First-principles data

Compound; Symmetry; System; Method; Remark; Cell volume per atom [A^3/atom]; observed
Pb2CdSnTe4; Cccm; -; DFT (PBEsol); -; 31.2; -
PbCdSn2Se4; P2/m; -; PET-OMAD-S (machine-learned potential); -; 25.9; -
ZrAl2N; Cmmm; -; DFT (PBEsol); -; 13.8; -
ordered GeS0.25Se0.75; Pm; uniaxial strain ∥ [010]: -2%; r²SCAN+rVV10; -; 23.1; -
CSi4; Imm2; -; PET-MAD-S 1.6 (machine-learned potential); -; 15.5; -
wolframite-type MgWO4; P2/c; -0.5% uniaxial strain along [010]; DFT (PBEsol); -; 10.9; unstrained MgWO4 (P2/c): volume 10.98 Å³/atom (diffraction)
MnFeS2; P-4m2; -; rev-vdW-DF2; doubtful; 17.0; -
ZrNb3Se8; R-3m; +2.4% biaxial strain parallel to (0001); rev-vdW-DF2; -; 23.8; -